Formula	Symmetry	System	Theory	Remark	Result	measured
Pb2CdSeTe2	Imm2, #44	(0 1 0) surface, slab thickness = 9.3 Å	hybrid DFT (HSE06)	-	computed band gap Eg 0.93 eV	-
In3Al2Sb5	R3m	(11-20) surface, 6.8 Å film	DFT (PBEsol)	-	conduction band minimum below the vacuum level 4.65 eV	-
CaIrO3-type magnesium metagermanate	-	Pb(Ge), 1 out of 6	GW (G0W0 from r2SCAN)	-	computed largest energy gap near the Fermi level 4.061 eV; computed HOMO-LUMO gap 4.061 eV	undoped MgGeO3 (Pbca): optical gap = 5.68 eV (polycrystal, 295 K, diffuse reflectance)
BaMgH4	Cmcm	(110) surface, 3.9 Å film	HSE06+BSE	-	lowest direct exciton binding energy 1.615 eV; optical gap (lowest bright exciton) 2.646 eV	-
ordered GaP0.2As0.6Sb0.2	Cm, #8	-	PET-OMAD-S+D3(BJ) (machine-learned potential)	-	bulk modulus B 69 GPa	-
FeCr2Se4	C2/m, #12	(1 1 0) surface, slab thickness = 17.0 Å	MACE-MPA-0 (machine-learned potential)	-	surface energy σ 0.50 J m-2	-
zinc metasilicate	R3m, #160	(11-20) surface, slab thickness = 9.4 Å	hybrid DFT (HSE06)	-	computed direct band gap 4.811 eV	-
Pt3Al	Pm-3m, #221	Ti(Pt), x_Ti = 16.7%	DFT (PBEsol)	-	N(E) within ~0.4 eV of EF 0.791 states/eV per atom	-
MgCd2S2Te	Cm, #8	-	DFT (r2SCAN)	-	computed band gap Eg 1.56 eV	-
In2HfSiO7	Cm, #8	(0 1 0) surface, slab thickness = 8.8 Å	HISS	doubtful: it includes the strain energy of another functional's geometry	surface energy σ 1.13 J m-2	-
Ti4VO8	C2/m	neutral O vacancy (next to 2 Ti and 1 V), 26-atom cell, from the pure elements	DFT (PBEsol)	-	formation enthalpy 5.27 eV	-
SrAl2Te4	P4/nbm	(101) surface, 7.7 Å film	DFT (PBEsol)	-	conduction band minimum below the vacuum level 3.74 eV	-
ordered Hf2.5Zr0.5CN2	P-3m1, #164	V(Hf)^{0} (site 1 of 3), 36-atom supercell	r2SCAN-L	-	N(E) within ~0.4 eV of EF 0.189 states/eV per atom	-
FePt2	-	(10-10)-oriented film, approx. thickness 13 Å, Ru instead of the outermost Fe	hybrid DFT (HSE06)	-	net magnetic moment μ 1.29 Bohr magnetons per atom	-
Y3Sc2In2N7	R3m, #160	-	TM	-	computed largest energy gap near the Fermi level 0.913 eV; computed HOMO-LUMO gap 0.913 eV	-
ordered Hg0.5Zn0.5Se	P3m1, #156	Cd(Zn) (site 4 of 4), 1 out of 12	r2SCAN+SOC	doubtful: it includes the strain energy of another functional's geometry	substitution energy E_sub 0.06 eV	-